DFT results

HSE06 gives the point defect S_O (site 1 of 3) in orthorhombic CdZn3O4 (space group Pmn21, #31) (1 in every 16 substituted) a calculated largest eigenvalue gap in the neighborhood of the Fermi level of 2.018 eV and a calculated electronic gap between occupied and empty levels of 2.018 eV. When CdZn3O4 (alloy, P63mc) is measured, the band gap is 2.46 eV (film, near-band-edge luminescence).

DD-RSH-CAM predicts that tetragonal aluminum monoxycarbide (space group I-42d, #122) has a calculated largest eigenvalue gap in the neighborhood of the Fermi level of 3.317 eV and a calculated electronic gap between occupied and empty levels of 3.317 eV.